formula  space group  functional  cell volume per atom [Å^3/atom]  observed
ZrNbSe$_4$  P2/m  r2SCAN+rVV10  23.6  -
Ba2PdTeO6  I4/m  DFT (r2SCAN)  14.6  -
Rh4PbBiSb2  Pm  DFT (r2SCAN)  19.7  -
Li$_2$Rh$_4$ZnGa  R$\bar{3}$m  DFT (r2SCAN)  12.8  -
Ti$_3$RhIr$_2$Bi$_3$  Imm2  r2SCAN+rVV10  20.2  -
NiPO4  P3121  DFT (r2SCAN)  12.8  -
SrHgSiS$_4$  I$\bar{4}$  r2SCAN+rVV10  23.5  -
BaMo6Se6S2  R-3  DFT (PBE)  22.1  -
RbBa$_2$Ta$_3$O$_{10}$  I4mm  DFT (r2SCAN)  15.1  -
Ca3Mg2Si2B12  I4/mmm  DFT (r2SCAN)  12.8  -
Ag$_2$NiMnO$_4$  P2/m  r2SCAN+U  11.8  -
RbNpF$_6$  Fm$\bar{3}$m  DFT (r2SCAN)  28.9  -
MgNiP  P2$_1$3  DFT (r2SCAN)  15.2  -
LiCrSe$_2$  Pnnm  DFT (r2SCAN)  17.7  -
PdScO$_2$  P6$_3$/mmc  DFT (r2SCAN)  13.1  -
(C4H8O2)(Br2)2  C2/m  r2SCAN+D4  18.1  -
CsVI$_3$  P6$_3$/mmc  DFT (r2SCAN)  40.1  volume 38.72 Å³/atom (diffraction)
LiCaMgSiN$_3$  C2/m  DFT (r2SCAN)  11.6  -
NdMnCuGe$_2$  I$\bar{4}$m2  DFT (r2SCAN)  18.3  -
Cs2Pd3Se4  Fmmm  r2SCAN+rVV10  28.2  -
Ni$_3$Fe$_3$Nb$_2$O$_{12}$  P1  DFT (r2SCAN)  10.4  -
Ni$_4$P  Cmcm  DFT (PBE)  11.1  -
MoBr$_4$  P2/c  r2SCAN+rVV10  29.4  -
MnNiRuGa  F$\bar{4}$3m  r2SCAN+rVV10  12.6  -